First-principles data

Within r2SCAN, chalcopyrite magnesium silicon arsenide (I-42d) is found to have an average volume per atom of 23 Å³ per atom. Na3MnH6 (R-3) was studied in B3PW91, where its average volume per atom equals 11 Å³ per atom. Within r2SCAN+D3(BJ), diamond-cubic Ge (Fd-3m) (at 1 GPa) is found to have an average volume per atom of 22 Å³ per atom. Experimentally, Ge (Fd-3m) at ambient pressure has a volume of 22.63 Å³/atom (298 K, diffraction). Within HSE06, Ni5InTe (P4/mmm) is found to have an average volume per atom of 14 Å³ per atom. Ta3Pd2 (I4/mmm) (-1% biaxial strain in the (001) plane) was studied in r2SCAN-L, where its average volume per atom equals 17 Å³ per atom. Within r2SCAN, AgAu2O2 (C2/m) is found to have an average volume per atom of 17 Å³ per atom. boron monosulfide (P-3m1) was studied in HSE06+D3, where its average volume per atom equals 14 Å³ per atom. Within PBEsol, SrLaRh2N2 (P-4m2) is found to have an average volume per atom of 18 Å³ per atom. RbK2ScCl6 (R-3) (+1.5% uniaxial strain along [11-20]) was studied in PBEsol, where its average volume per atom equals 31 Å³ per atom. VRuF6 (R-3) was studied in PBEsol, where its average volume per atom equals 12 Å³ per atom. LaPtIn3 (I4mm) (+1% biaxial strain in the (001) plane) was studied in HSE06, where its average volume per atom equals 25 Å³ per atom. CaZnCdGaAl (C2) was studied in PET-OMat-S (machine-learned potential), where its average volume per atom equals 21 Å³ per atom. Rb2AuCl (R-3m) was studied in SevenNet-0+D3(BJ) (machine-learned potential) (remark: doubtful: it relaxed to a cell whose proportions differ from the given one's by over 8%), where its average volume per atom equals 39 Å³ per atom. Within r2SCAN, ScIrNiIn (F-43m) is found to have an average volume per atom of 16 Å³ per atom. Within HSE06, Ta3Sb2 (R-3m) is found to have an average volume per atom of 21 Å³ per atom. SrSnF6 (R-3) was studied in r2SCAN, where its average volume per atom equals 13 Å³ per atom. GeClBr (C2/m) (at 2 GPa) was studied in LDA, where its average volume per atom equals 24 Å³ per atom. Within r2SCAN, ordered HgS0.5Se0.5 (I-42d) is found to have an average volume per atom of 28 Å³ per atom. Within MACE-MPA-0 (machine-learned potential), Hg2GeSiAs4 (I-4) is found to have an average volume per atom of 26 Å³ per atom. Sn2SiGeO8 (I-4m2) was studied in LDA, where its average volume per atom equals 11 Å³ per atom. In2AlGaPAs3 (Cm) was studied in LDA, where its average volume per atom equals 24 Å³ per atom. SnPt3Ge2 (P6/mmm) was studied in HSE06, where its average volume per atom equals 19 Å³ per atom. Within vdW-DF3-opt2, YNi3Cu2 (P6/mmm) is found to have an average volume per atom of 14 Å³ per atom. Within BEEF-vdW, HgGeS (P3m1) (-2.4% biaxial strain in the (0001) plane) is found to have an average volume per atom of 29 Å³ per atom.